crystal & functional & volume [Å³ per atom] & lab value \\
\hline
alpha-quartz GeO₂ & rigid-ion Morse (force field) & 16.6 & volume = 13.54 Å³/atom (298 K, diffraction) \\